Calculated properties

1. Sc4InN5 (space group C2/m): PBEsol calculated smallest direct gap 1.312 eV
2. MoWS4, sheet: PBEsol calculated smallest direct gap 1.819 eV
3. InCl (space group Cmcm): LDA calculated smallest direct gap 1.339 eV
4. In<sub>5</sub>PAs<sub>4</sub> (space group R3m): PBE0 calculated smallest direct gap 0.921 eV
5. Al<sub>4</sub>PAs<sub>3</sub> (space group Pmm2): PBEsol calculated smallest direct gap 1.295 eV
6. spinel MgRh<sub>2</sub>O<sub>4</sub>: HSE06 calculated smallest direct gap 3.149 eV
7. InGaS<sub>2</sub> (space group P-6m2): PBE+D3(BJ) calculated smallest direct gap 1.031 eV
8. Mg3SSe2 (space group P3m1), -1.5% uniaxial strain along [11-20]: PBE0@PBE calculated smallest direct gap 4.155 eV
9. InAlN<sub>2</sub> (space group P3m1): PBE calculated smallest direct gap 0.964 eV; vs experimental value: Al0.5In0.5N (alloy, wurtzite, P63mc): optical gap = 2.56 eV (film, sputtered on sapphire, degenerate n-type 10^20-10^21 cm-3, Burstein-Moss shifted)
10. Si2GeN4 (space group P21/m), +1.2% biaxial strain in the (100) plane: HSE06@PBE calculated smallest direct gap 5.176 eV
11. Os<sub>2</sub>Si<sub>3</sub> (space group Pbcn), (001)-plane biaxial strain: +1.5%: PBE0@PBE calculated smallest direct gap 2.499 eV; vs experimental value: unstrained Os2Si3 (Ru2Si3 type, orthorhombic, Pbcn): band gap = 2.3 eV (300 K, direct)
12. hexagonal LiZnSb (space group P6<sub>3</sub>mc), 1.5 GPa: HSE06@PBE calculated smallest direct gap 1.036 eV
13. W<sub>2</sub>Mo<sub>2</sub>S<sub>7</sub>Se (space group Pm), (001)-plane biaxial strain: -1%: rev-vdW-DF2 calculated smallest direct gap 1.376 eV
14. Sc<sub>2</sub>TaNbO<sub>8</sub> (space group P2), +2.4% uniaxial deformation along [100]: HSE06 calculated smallest direct gap 5.210 eV
15. Mo4S7Se (space group Cm), +1.6% biaxial strain in the (100) plane, other dimensions held: GFN1-xTB (tight binding) (remark: doubtful: it relaxed to a cell whose proportions differ from the given one's by over 8%) calculated smallest direct gap 0.954 eV
16. orthorhombic Ba2SiO4 (space group Pnma), +1.5% biaxial strain in the (010) plane: HSE06@PBE calculated smallest direct gap 6.572 eV
17. SiGe (space group Imm2): HSE06 calculated smallest direct gap 1.121 eV
18. beta-InSe (space group P63/mmc), -4.5% biaxial strain in the (0001) plane, other dimensions held: r2SCAN+D3(BJ)-ATM calculated smallest direct gap 1.575 eV; vs experimental value: InSe (P63/mmc): band gap = 1.34 eV (as the energy of the lowest free exciton, at 17 K, by optical absorption, on a single crystal)
19. Si2GeO6 (space group C222), +1.2% biaxial strain in the (100) plane: HSE06@PBE calculated smallest direct gap 6.269 eV
20. In3P2As (space group Pmm2): PBE0 calculated smallest direct gap 1.653 eV
21. Tl<sub>3</sub>PBr<sub>6</sub> (space group Fm-3m), 1.5 GPa: GLLB-SC calculated smallest direct gap 0.708 eV
22. RbBr (space group Fm-3m), on the lattice of KBr: GW (G₀W₀@PBEsol) calculated smallest direct gap 7.088 eV; vs experimental value: unstrained RbBr (Fm-3m): band gap = 7.2 eV
23. MgHg<sub>2</sub>S<sub>2</sub>Se (space group P3m1): optB88-vdW (remark: doubtful: the gap is so narrow that the bands may be crossed or inverted) calculated smallest direct gap 0.067 eV
24. wurtzite AlN: PBE calculated smallest direct gap 4.004 eV; vs experimental value: band gap = 6.2 eV (wurtzite, 300 K, direct)
25. M-type YTaO<sub>4</sub>: rev-vdW-DF2 calculated smallest direct gap 4.231 eV; vs experimental value: band gap = 5.0 eV (transmittance)
26. ceria (CeO2) (space group Fm-3m), +1.5% uniaxial strain along [111]: r²SCAN calculated smallest direct gap 2.241 eV; vs experimental value: unstrained CeO2 (cubic fluorite, Fm-3m): smallest direct gap = 3.27 eV (powder, UV-vis absorption)
27. TiO<sub>2</sub> (space group P4<sub>2</sub>/nmc): GW (G₀W₀@PBE) calculated smallest direct gap 3.888 eV; vs experimental value: TiO2 (anatase, I41/amd): smallest direct gap = 3.98 eV (experiment quoted from earlier work)
28. La<sub>4</sub>O<sub>4</sub>SSe (space group P2/m): HSE06 calculated smallest direct gap 4.037 eV
29. SiO<sub>2</sub> (space group Cc), -3.6% uniaxial deformation along [010]: LDA calculated smallest direct gap 5.628 eV; vs experimental value: unstrained SiO2 (P42/mnm): optical gap = 8.75 eV (single crystal, 290 K, optical absorption threshold)
30. Zn2SnGeO6 (space group R3): HSE06@PBE calculated smallest direct gap 2.872 eV
31. Pb<sub>2</sub>TiSnO<sub>6</sub> (space group Pmm2): WC calculated smallest direct gap 2.125 eV
32. cubic perovskite BaTiO<sub>3</sub>, +2% [001] uniaxial strain, lateral dimensions fixed: HSE06 calculated smallest direct gap 3.239 eV; vs experimental value: unstrained BaTiO3 (Pm-3m): band gap = 3.41 eV (thermal gap from high-temperature equilibrium conductivity (above 600 C), conductivity minimum vs PO2)